r2SCAN meta-GGA run on orthorhombic Os₃As₂P₄ (Pnnm, No. 58) finished: energy of formation = -0.48 eV/atom
HSEsol run on hexagonal CsNbSe₃ (P6₃mc, No. 186) finished: energy of formation = -1.09 eV/atom
r2SCAN+rVV10 run on monoclinic CoMn₂O₅(OH) (P2₁, No. 4) finished: energy of formation = -1.74 eV/atom
r2SCAN meta-GGA run on cubic MgTiAu₂ (Fm-3m, No. 225) finished: net moment = 0.00 μB/atom
r2SCAN+rVV10 run on CsInI3 (Pnma) finished: energy of formation = -1.08 eV/atom
DFT (PBE) run on orthorhombic SrI₂ (Pnma, No. 62) finished: volume = 44.9 Å³/atom; vs measured: volume = 42.38 Å³/atom (diffraction)
r2SCAN meta-GGA run on tetragonal ordered Zr₀.₅Ti₀.₅O₂ (I4₁/amd, No. 141), nonmagnetic calculation finished: density = 4.57 g/cm³, cohesive energy = 7.05 eV/atom; vs measured: Zr0.5Ti0.5O2 (orthorhombic, Pbcn): density = 5.15 g/cm³ (theoretical density from unit cell)
the RPA on the volume (on PBEsol's orbitals) run on rhombohedral Cs₂La₃SbTe₄ (R-3m, No. 166) finished: volume by the RPA = 40.54 Å³ per atom
r2SCAN+rVV10 run on rhombohedral LaY₃P₄ (R-3m, No. 166) finished: energy of formation = -1.85 eV/atom
r2SCAN meta-GGA run on monoclinic GaO(OH) (Cm, No. 8) finished: net moment = 0.00 μB/atom
DFT (PBE) run on hexagonal Sc₂H (P-6m2, No. 187) finished: calculated band gap = 0.00 eV
DFT (PBE) run on cubic K₂NaYF₆ (Fm-3m, No. 225) finished: density = 2.87 g/cm³, energy above competing phases = 28 meV/atom, cohesive energy = 4.70 eV/atom